BLYP predicts that PbCa2CuSi2O8 (P-3m1) (remark: doubtful: the run may have ended in a false, metastable or unconverged electronic or spin state) has an average DOS within approximately ±0.4 eV of the Fermi level of 0.336 states/eV per atom and a maximum atom-resolved spin moment of 0.000 Bohr magnetons.
HSE06 hybrid DFT gives SrZnO2 (R-3m) (-1% biaxial strain in the (10-10) plane) an effective mass of electrons of 0.54 m_0.
SevenNet-0 (machine-learned potential) gives hexagonal Hf5BSn3 (#193) a polycrystalline shear modulus in the Voigt-Reuss-Hill approximation of 45.35 GPa, a Young's modulus (Voigt–Reuss–Hill average) of 120.5 GPa, an elastic stiffness c11 of 186.4 GPa, an elastic stiffness c12 of 95.47 GPa, an elastic stiffness c13 of 81.16 GPa and an elastic stiffness c33 of 166.2 GPa.
MACE-MPA-0 (machine-learned potential) gives Mg2PN3 (Cmc21) (-0.75% uniaxial strain along [001]) a V/N of 11.0 Å^3/atom. In the lab, unstrained Mg2PN3 (Cmc21) shows a volume of 10.87 Å³/atom (diffraction).
SG4 gives C2H5O3Re (P21/c) (at 3 GPa) (remark: doubtful) a directionally averaged hole effective mass (harmonic mean) of 4.800 m_0.
r2SCAN meta-GGA predicts that tetragonal ZrCrAl6 (#123) has an average DOS within approximately ±0.2 eV of the Fermi level of 0.313 states/eV per atom, a spin polarisation near the Fermi level of -33.23 % and a maximum atom-resolved spin moment of 3.007 Bohr magnetons.
r2SCAN-L gives rhombohedral Zr4N3 (#166) an average DOS within approximately ±0.2 eV of the Fermi level of 0.557 states/eV per atom.
r2SCAN+D3(BJ) predicts that triclinic C8H5IN2O6 (#2) (remark: doubtful) has a directionally averaged hole effective mass (harmonic mean) of 5.560 m_0.
PET-MAD-S 1.6 (machine-learned potential) gives TaRh2Al (P4/mmm) (-2% uniaxial strain along [110]) a V/N of 14.4 Å^3/atom.
DFT (PBEsol) gives tetragonal Cs2MnF2Br4 (#139) a maximum atom-resolved spin moment of 2.865 Bohr magnetons, a magnetocrystalline anisotropy energy E_MCA (positive favors an easy axis) of 0.094 meV per atom, a uniaxial magnetocrystalline anisotropy constant K_u (positive for easy axis) of 0.495 MJ/m³ and an atomic orbital magnetic moment (most magnetic element) of 0.066 Bohr magnetons.
PET-OMat-S (machine-learned potential) gives monoclinic FeSbSe (#14) (+1.2% isotropic strain within the (001) plane) a ΔE vs. the undeformed cell of 4.648 meV per atom and a half-trace of the in-plane stress tensor (compression negative) of 3.321 GPa.
rSCAN gives HP3-SiS2 (at 6 gigapascals) a calculated minimum direct band gap of 2.797 eV.
HSE06 hybrid DFT predicts that CaAlSbS (R3m) has a calculated minimum direct band gap of 2.224 eV.
r2SCAN meta-GGA predicts that hexagonal Sc3CoIn (#194) (uniaxial strain ε = -2.4% along [1-100]) has an average DOS within approximately ±0.2 eV of the Fermi level of 0.859 states/eV per atom, a ΔE vs. the undeformed cell of 3.131 meV per atom and an axial stress under uniaxial loading (tensile positive) of -2.009 GPa.
PBEsol+DMFT gives orthorhombic Fe2Pt2Ni3 (#65) a largest paramagnetic-state d-shell local moment at long times of 2.200 Bohr magnetons and a largest instantaneous d-shell moment m_inst of 2.580 Bohr magnetons.
DFT (PBEsol) predicts that beta-SrGeP2O8 (-2.4% isotropic strain within the (001) plane) has a calculated band gap of 4.63 eV.
DFT (PBEsol) gives InB3N4 (Amm2) a V/N of 9.7 Å^3/atom.
DFT (PBEsol) predicts that SrMgSn2Se4 (Cmmm) has a lowest optical phonon frequency at Γ (imaginary shown as negative) of 50.98 cm^-1, a reflectance at 589 nm of 50.91 %, a refractive index n (λ = 589 nm) of 3.440, an imaginary part of the refractive index at 589 nm of 2.884, a refractive index n (λ = 193 nm) of 1.512 and an imaginary part of the refractive index at 193 nm of 2.023.
DFT (PBEsol) predicts that Pb2FeBiO6 (Fm-3m) has an average DOS within approximately ±0.2 eV of the Fermi level of 0.230 states/eV per atom, a spin polarisation near the Fermi level of -83.41 % and a maximum atom-resolved spin moment of 2.382 Bohr magnetons.
HSE06 hybrid DFT predicts that monoclinic Ti2PdNiSi4 (#6) (uniaxial strain ε = -2.4% along [010]) has a V/N of 13.6 Å^3/atom.
MACE-MPA-0 (machine-learned potential) gives tetragonal SrNi2SiGe (#107) an elastic stiffness c44 of 45.93 GPa, an isotropic Poisson ratio (VRH) of 0.232, a polycrystalline P-wave velocity of 4.470 km s⁻¹, a v_t (polycrystal) of 2.640 km s⁻¹ and a Debye temperature from elastic wave velocities of 335.5 K.
HSE06 hybrid DFT predicts that orthorhombic Ca4N2Se (#63) (at 20 gigapascals) has a length of lattice vector a of 3.503 angstrom, a unit-cell parameter b of 11.43 angstrom, a lattice constant c of 11.37 angstrom, a crystal density of 3.900 g/cc, a mean NN distance of 2.337 angstrom and a shortest center-to-vertex distance in the N coordination polyhedron of 2.233 angstrom.
WC gives cubic TaFe (#221) (tetrahedral magnetic structure) (remark: doubtful) a ΔE vs. the FM-start solution of 65.74 meV per Fe atom.
r2SCAN meta-GGA gives HgGeSe (Pmn21) (remark: doubtful: it relaxed to a cell whose proportions differ from the given one's by over 8%) an enthalpy of formation of -0.10 eV atom⁻¹.